Calculated properties

compound, space group, system, experiment, theory, remark, result
Al1 F6 Mn1 Tl1, P312, "O_F, 1 in 18", -, r²SCAN+rVV10, -, substitution energy E_sub 2.0 eV
(110)-oriented Rh1 Ru1 Ti2 surface, Fm-3m, 4.3 Å film, -, vdW-DF3-opt1, -, vacuum work function 4.4 eV
(101)-oriented cobalt digermanide surface, I4/mcm, 3.8 Å film, -, DFT (LDA), doubtful: it includes the strain energy of another functional's geometry, E_surf 1.3 J/m^2
Ca3Mg7Ag4, C2/m, "Zn substituting for Mg (site 4 of 4), 1 in 21", -, DFT-PBEsol, -, substitution energy E_sub 0.0 eV
(100)-oriented Al8 Mo3 surface, C2/m, 4.5 Å film, -, DFT (r2SCAN), -, E_surf 2.3 J/m^2
(110)-oriented Ge1 Ir1 Mg1 Ru1 surface, F-43m, 8.5 Å film, -, WC, doubtful: it includes the strain energy of another functional's geometry, E_surf 1.8 J/m^2
Hf2 Se3 Ta1 Te3, Cm, "freestanding sheet, 2 layers", -, HSE06+D3(BJ), -, calculated Eg 0.0 eV
Ni1 Pt1 Ta4, I422, -, -, DFT (LDA), -, "near-Fermi-level density of states (DOS, window half-width ≈ 0.4 eV) 0.832 states/eV per atom"
Al3 Ni1 Y1, Pnma, -, formation enthalpy = -299 kJ/mol (high-temperature direct synthesis calorimetry), DFT-PBEsol, -, E_form -0.6 eV atom⁻¹
(110)-oriented Rh1 Sn4 surface, I4_1/acd, 8.9 Å film, -, DFT-PBEsol, -, E_surf 0.8 J/m^2
Mg2Zn4Se4TeS, Cm, -, -, r²SCAN+D3(BJ), doubtful: it includes the strain energy of another functional's geometry, E_form -1.0 eV atom⁻¹
Hg5 Mg2 Te7, Cm, "Sb_Hg (site 1 of 5), 1 in 15", -, DFT (r2SCAN), -, lattice parameter a 8.027 Å; cell length b 4.638 Å; lattice parameter c 26.68 Å; average distance from the impurity site to the 4 nearest atoms 3.029 Å; relative change in volume per atom 0.965 %
(11-20)-oriented Ge3 S2 Se2 Sn1 surface, R3m, 9.8 Å film, -, DFT (r2SCAN), -, CBM depth below vacuum 4.0 eV
MgZnPbMnO6, R3, -, -, PBEsol+U, doubtful, reciprocal of the direction-averaged inverse hole effective mass 2.476 mₑ
Cu6 Ta7, R-3m, "Hf_Ta (12-fold site), 1 in 28", -, HSEsol, -, "near-Fermi-level density of states (DOS, window half-width ≈ 0.4 eV) 0.544 states/eV per atom"
KNi2TeSe, Cmcm, -, -, MS1, doubtful: it includes the strain energy of another functional's geometry, alloy formation enthalpy from the I4/mmm parent compounds KNi2Te2 and KNi2Se2 -10.07 meV atom⁻¹